{"formula": "ZrTiO4", "sg": "Pc", "case": "(010) surface, 14.9 Å film", "xc": "WC", "IP [eV]": 7.1}
{"formula": "(112̄0)-oriented trigonal Al₂CaSi₂ surface", "sg": "P3̄m1, #164", "case": "4.2 Å thick film", "xc": "RPBE", "IP [eV]": 4.3}
{"formula": "(112̄0)-oriented rhombohedral ZnMgO₂ surface", "sg": "R3m, #160", "case": "6.4 Å thick film", "xc": "AM05", "IP [eV]": 5.3}
{"formula": "(101̄0)-oriented 4H-silicon carbide surface", "case": "film thickness: 5.3 Å, termination: H", "xc": "LDA", "IP [eV]": 5.1}
{"formula": "rhombohedral InSbSe₃", "sg": "R3m, #160", "case": "2D form, 1 ML", "xc": "PBE+D3(BJ)", "remark": "doubtful", "IP [eV]": 5.8}
{"formula": "(0 1 0)-oriented monoclinic InAl₅P₆ surface", "sg": "Cm, #8", "case": "5.9 Å thick film", "xc": "PBE", "IP [eV]": 5.6}
{"formula": "InGaP2", "sg": "P3m1", "case": "(11-20) surface, 6.0 Å film", "xc": "r2SCAN", "IP [eV]": 5.7}
{"formula": "Sr2MgB2O6", "sg": "C2/m", "case": "(100) surface, 4.0 Å film", "xc": "PBEsol", "IP [eV]": 4.1}
{"formula": "Al₂GaAs₃", "case": "slab model of the (100) surface, ~8 Å thick ({110} of the parent cubic lattice), outermost As replaced by Sb", "xc": "PBEsol", "IP [eV]": 4.5}
{"formula": "alpha-PbO", "sg": "P4/nmm", "case": "sheet, 3 layers", "xc": "PW91", "IP [eV]": 4.2}
{"formula": "β-gallium(II) sulfide", "sg": "P6₃/mmc, #194", "case": "2D form, 1 ML", "xc": "LDA", "IP [eV]": 6.5, "observed": "GaS (P63/mmc): ionisation energy 6.5 eV (ultraviolet photoemission in ultrahigh vacuum)"}
{"formula": "CdI2-type hafnium diselenide", "case": "2D form, 3L", "xc": "LDA", "IP [eV]": 5.7}
{"formula": "(0001)-oriented rhombohedral SnGe surface", "sg": "R3̄m, #166", "case": "film thickness: 14.1 Å, termination: H", "xc": "RPBE", "IP [eV]": 4.4}
{"formula": "monoclinic BaSeO₃ (barium selenite)", "sg": "P2₁/m, #11", "case": "(0 1 0) surface plane, 8.5 Å thick film", "xc": "PBEsol", "IP [eV]": 6.0}
{"formula": "SnGe3", "sg": "R3m", "case": "(11-20) surface, 4.2 Å film, hydrogen-capped", "xc": "LDA", "IP [eV]": 5.0}
{"formula": "(1 0 0)-oriented alpha-cristobalite germanium dioxide surface", "sg": "P4₁2₁2, #92", "case": "10.0 Å thick film", "xc": "PBE0@PBE", "IP [eV]": 10.1}